compound	symmetry	case	theory	remark	result	measured
tantalum ditelluride	P6_3/mmc	-	PBEsol	-	near-Fermi-level density of states (DOS, window half-width ≈ 0.2 eV) 0.745 states/eV per atom	-
Au2CuIn	P4/mmm	-	LDA	-	near-Fermi-level density of states (DOS, window half-width ≈ 0.2 eV) 0.302 states/eV per atom; average band velocity magnitude at EF 11.42 10⁵ m/s	-
Mg4SiGe3	Amm2	-	PBEsol	-	near-Fermi-level density of states (DOS, window half-width ≈ 0.2 eV) 0.366 states/eV per atom	-
Si5Ge4Sn	R3m	+1.6% (0001) biaxial strain	PBE	-	near-Fermi-level density of states (DOS, window half-width ≈ 0.2 eV) 0.065 states/eV per atom; total energy per atom referenced to zero strain 5.174 meV per atom; half-trace of the in-plane stress tensor (compression negative) 2.337 GPa	-
L12 PdCu3	Pm-3m	-	PBE	-	near-Fermi-level density of states (DOS, window half-width ≈ 0.2 eV) 0.391 states/eV per atom; average band velocity magnitude at EF 6.781 10⁵ m/s; Drude plasma energy ħω_p averaged over directions 6.860 eV; orientationally averaged ρλ figure of merit 8.202 10⁻¹⁶ Ω m²	-
ZrHf2NbSi4	Pmmm	-	PBE	-	near-Fermi-level density of states (DOS, window half-width ≈ 0.2 eV) 0.511 states/eV per atom	-
rutile tantalum dioxide	-	applied [001]–[100] shear of +0.75%	PBE	-	near-Fermi-level density of states (DOS, window half-width ≈ 0.2 eV) 0.403 states/eV per atom; total energy per atom referenced to zero strain 0.226 meV per atom; shear stress component 0.812 GPa	-
TaNbN2	Imm2	+2% uniaxial strain along [001]	SCAN	doubtful	near-Fermi-level density of states (DOS, window half-width ≈ 0.2 eV) 0.046 states/eV per atom	-
Mg2MnB6	C2/m	-	PBEsol	-	near-Fermi-level density of states (DOS, window half-width ≈ 0.2 eV) 0.269 states/eV per atom; near-EF spin polarization 5.32 %; largest local spin magnetic moment μ_spin 3.125 μ_B	-
Pd4Al3Si	R3	-	r²SCAN	-	near-Fermi-level density of states (DOS, window half-width ≈ 0.2 eV) 0.195 states/eV per atom	-
ZrTiSi2	Pmn21	-2.4% biaxial strain in the (001) plane, other dimensions held	PBEsol	-	near-Fermi-level density of states (DOS, window half-width ≈ 0.2 eV) 0.301 states/eV per atom	-
Ba2ZrTiSe6	P-3m1	-	PBE	-	near-Fermi-level density of states (DOS, window half-width ≈ 0.2 eV) 0.300 states/eV per atom	-
Na2ScBiSb	P4/nmm	P = 0.5 GPa	LDA	-	near-Fermi-level density of states (DOS, window half-width ≈ 0.2 eV) 0.822 states/eV per atom	-
germanium-IV	-	-	PBEsol	-	near-Fermi-level density of states (DOS, window half-width ≈ 0.2 eV) 0.204 states/eV per atom; ΔE (vs. P43212 phase) 8.35 meV per atom	-
SrCaCu2O4	P4/mmm	-	LDA	-	near-Fermi-level density of states (DOS, window half-width ≈ 0.2 eV) 0.179 states/eV per atom	-
CoAg	Pmm2	lattice parameters set to CoCu values	PBEsol	-	near-Fermi-level density of states (DOS, window half-width ≈ 0.2 eV) 0.993 states/eV per atom; near-EF spin polarization -71.85 %; largest local spin magnetic moment μ_spin 1.421 μ_B	-
TaZr2P3	I4/mmm	-	PBEsol	-	near-Fermi-level density of states (DOS, window half-width ≈ 0.2 eV) 0.519 states/eV per atom; polycrystalline shear modulus in the Voigt-Reuss-Hill approximation 85.52 GPa; Hill Young's modulus EH 218.1 GPa; elastic stiffness c11 272.6 GPa; elastic stiffness c12 172.8 GPa; elastic stiffness c13 39.04 GPa	-
GaB3N2As2	Cm	-	PBE+D3(BJ)	-	near-Fermi-level density of states (DOS, window half-width ≈ 0.2 eV) 0.143 states/eV per atom	-
FeCoPd	I4mm	-	LDA	-	near-Fermi-level density of states (DOS, window half-width ≈ 0.2 eV) 0.982 states/eV per atom; average band velocity magnitude at EF 2.895 10⁵ m/s; near-EF spin polarization -57.99 %; largest local spin magnetic moment μ_spin 2.663 μ_B	-
NbSbBr	P3m1	+1% biaxial strain in the (0001) plane	PBE+D3(BJ)	-	near-Fermi-level density of states (DOS, window half-width ≈ 0.2 eV) 0.768 states/eV per atom; average band velocity magnitude at EF 3.266 10⁵ m/s; total energy per atom referenced to zero strain 2.458 meV per atom; half-trace of the in-plane stress tensor (compression negative) 1.554 GPa	-
vanadium disulfide	-	2D sheet	PBEsol	doubtful	near-Fermi-level density of states (DOS, window half-width ≈ 0.2 eV) 0.666 states/eV per atom	-
β-cobalt	-	-	PBEsol	-	near-Fermi-level density of states (DOS, window half-width ≈ 0.2 eV) 1.145 states/eV per atom; average band velocity magnitude at EF 3.726 10⁵ m/s; near-EF spin polarization -73.60 %; polycrystalline shear modulus in the Voigt-Reuss-Hill approximation 116.0 GPa; Hill Young's modulus EH 300.0 GPa; elastic stiffness c11 333.7 GPa	Young's modulus 199.7 GPa (β (fcc), 298 K), C11 225 GPa (298 K); Co (P63/mmc): shear modulus 77 GPa (polycrystal, 298 K)
WPtSe4	P3m1	-	r²SCAN	-	near-Fermi-level density of states (DOS, window half-width ≈ 0.2 eV) 0.178 states/eV per atom	-
silver telluride	F-43m	-	r²SCAN	doubtful: the average over energy may be far from the value at the Fermi level itself, and can even change the other way	near-Fermi-level density of states (DOS, window half-width ≈ 0.2 eV) 0.038 states/eV per atom	-
Ag2Sn3	P-3m1	-2% [11-20] uniaxial strain	vdW-DF	-	near-Fermi-level density of states (DOS, window half-width ≈ 0.2 eV) 0.442 states/eV per atom	-
NiFe	Pmmn	+2% biaxial strain in the (001) plane, other dimensions held	PBEsol	-	near-Fermi-level density of states (DOS, window half-width ≈ 0.2 eV) 0.913 states/eV per atom; average band velocity magnitude at EF 2.809 10⁵ m/s; near-EF spin polarization -61.86 %; largest local spin magnetic moment μ_spin 2.568 μ_B; half-trace of the in-plane stress tensor (compression negative) 8.778 GPa	unstrained Fe0.5Ni0.5 (alloy, Fm-3m): ordered moment 2.54 μB (single crystal, for Fe, 300 K, disordered, neutron scattering)
LuIn2Al	P4/mmm	lattice parameters set to LuIn2Ga values	LDA (VWN)	doubtful: the k-mesh, or the interpolation on it, may be too coarse	near-Fermi-level density of states (DOS, window half-width ≈ 0.2 eV) 0.456 states/eV per atom; average band velocity magnitude at EF 6.480 10⁵ m/s	-
NiCo2SiGe	P-6m2	+3% (0001) biaxial strain	LDA	-	near-Fermi-level density of states (DOS, window half-width ≈ 0.2 eV) 1.084 states/eV per atom	-
BaPbRu2O6	Imm2	-	PBE	-	near-Fermi-level density of states (DOS, window half-width ≈ 0.2 eV) 0.411 states/eV per atom; near-EF spin polarization -35.06 %; largest local spin magnetic moment μ_spin 1.029 μ_B	-
L12 AuCu3	Pm-3m	-	PBEsol	-	near-Fermi-level density of states (DOS, window half-width ≈ 0.2 eV) 0.282 states/eV per atom	-
Ag2Cd	I4/mmm	(001)-plane biaxial strain: +1.5%, cell clamped out of plane	WC	-	near-Fermi-level density of states (DOS, window half-width ≈ 0.2 eV) 0.292 states/eV per atom	-
zinc germanium nitride	P-6m2	-	LDA	-	near-Fermi-level density of states (DOS, window half-width ≈ 0.2 eV) 0.388 states/eV per atom; average band velocity magnitude at EF 3.411 10⁵ m/s	-